First-principles data

formula	symmetry	method	bulk modulus [GPa]	lab value
rhombohedral ordered Sr0.5Ca0.5CO3	R-3	DFT (r2SCAN)	75	-
ZnSnSb2	Pmma	r2SCAN+rVV10	49	ZnSnSb2 (I-42d): bulk modulus = 52.6 GPa (polycrystal, from pulse-echo speeds of sound extrapolated to zero porosity)
FeO(OH)·H2O	P1	r2SCAN+U+rVV10	71	-
rhombohedral Ti4Mn4Al	R-3	DFT (PBEsol)	171	-
orthorhombic WCoNi2	Pmmn	DFT (r2SCAN)	255	-
triclinic Mn4O5(OH)3	P1	r2SCAN+U	158	-
MnRu	P-6m2	DFT (r2SCAN)	177	-
monoclinic CrSbF10	P2_1/c	r2SCAN+U+rVV10	17	-